DFT results

Li2Ba2SbAs in P-6m2
functional: DFT (LDA)
volume: 28 Å³ per atom

Sr₄Sb₃AsH₄ in Cm
functional: SevenNet-0+D3(BJ) (machine-learned potential)
remark: doubtful: it relaxed to a cell whose proportions differ from the given one's by over 8%
volume: 23 Å³ per atom

ordered Sr₀.₇₅Ca₁.₂₅NF in Cm
functional: DFT (r2SCAN)
volume: 17 Å³ per atom

ordered Ba₃Mg₀.₅Zn₀.₅S₄ in R32
functional: hybrid DFT (HSE06)
volume: 30 Å³ per atom

In₆GaNAs₆ in R3m
functional: PET-OMAD-S (machine-learned potential)
volume: 26 Å³ per atom

Mg2NiAu3 in R-3m
functional: DFT (r2SCAN)
volume: 17 Å³ per atom

cesium lithium zinc oxide CsLiZnO₂ in I4̄m2
functional: PET-OMAD-S (machine-learned potential)
volume: 15 Å³ per atom

intermetallic Ba₂IrCu in R3m
functional: r²SCAN+SOC
volume: 35 Å³ per atom

tilasite (CaMgAsO₄F), at 12 GPa
functional: DFT (PBEsol)
volume: 11 Å³ per atom
observed: CaMgAsO4F (C2/c) at ambient pressure: volume = 12.11 Å³/atom (diffraction)

strontium silver lead sulfide SrAg₂PbS₄ in I4̄2m, +1.5% uniaxial strain along [100]
functional: hybrid DFT (HSE06)
volume: 24 Å³ per atom

intermetallic Mg₂NiAu in Fm3̄m
functional: PET-OMAD-S (machine-learned potential)
volume: 15 Å³ per atom

ordered Zr₀.₅Ti₀.₅Fe₂ in F4̄3m
functional: DFT (PBEsol)
remark: doubtful
volume: 13 Å³ per atom

Sn5Ge2Si3 in R3m
functional: GFN1-xTB (tight binding)
volume: 28 Å³ per atom

HfSiC₂ in P3m1
functional: DFT (PBEsol)
volume: 13 Å³ per atom

zirconium copper arsenide Zr₂CuAs₄ in P4̄m2, -1.5% biaxial strain in the (001) plane
functional: DFT (r2SCAN)
volume: 18 Å³ per atom

calcium magnesium cadmium oxide CaMg₂CdO₄ in Cmmm
functional: r²SCAN+D3(BJ)-ATM
volume: 12 Å³ per atom

ordered Sn₀.₃₇₅Ge₀.₆₂₅ in Pmm2
functional: SevenNet-l3i5 (machine-learned potential)
volume: 28 Å³ per atom

In₂Al₂NP₃ in P3m1
functional: PET-MAD-S 1.6 (machine-learned potential)
volume: 20 Å³ per atom

CuPt-ordered Ga2PAs in R3m
functional: MS0
volume: 22 Å³ per atom

rhombohedral diantimony tritelluride, +1.6% uniaxial strain along [1-100]
functional: optB88-vdW
volume: 34 Å³ per atom
observed: unstrained Sb2Te3 (R-3m): volume = 31.24 Å³/atom (diffraction)

ordered Sn₀.₁₂₅Ge₀.₁₂₅Si₀.₇₅ in Pmm2
functional: vdW-DF2
volume: 24 Å³ per atom

TiNbGe4 in F222
functional: DFT (LDA)
volume: 15 Å³ per atom

gallium mononitride (GaN), -2% biaxial strain in the (10-10) plane
functional: TM
volume: 11 Å³ per atom
observed: unstrained GaN (P63mc): volume = 11.52 Å³/atom (diffraction)

lanthanum silver silicide LaAgSi₂ in Cmcm
functional: hybrid DFT (HSE06)
volume: 20 Å³ per atom

intermetallic Ag₂In₃ in P3̄m1
functional: HSEsol
volume: 22 Å³ per atom

Mg3N2 in P-3m1
functional: PET-MAD-S 1.6 (machine-learned potential)
volume: 11 Å³ per atom

scandium monoantimonide (ScSb) in P6₃/mmc
functional: hybrid DFT (HSE06)
volume: 26 Å³ per atom
observed: ScSb (Fm-3m): volume = 24.87 Å³/atom (diffraction)

HfScTi2P2 in P4mm
functional: HSEsol
volume: 16 Å³ per atom

caesium tellurate (Cs₂TeO₄) in I4/mmm
functional: hybrid DFT (HSE06)
volume: 19 Å³ per atom

dicopper sulfide (Cu₂S) in P4₃2₁2
functional: PET-OMat-S (machine-learned potential)
volume: 15 Å³ per atom
observed: volume = 15.02 Å³/atom (diffraction)

Sn₄BN₃ in Pm3̄m
functional: PET-OMAD-S (machine-learned potential)
volume: 14 Å³ per atom

barium copper phosphide BaCu₄P₂ in R3̄m
functional: DFT (r2SCAN)
volume: 17 Å³ per atom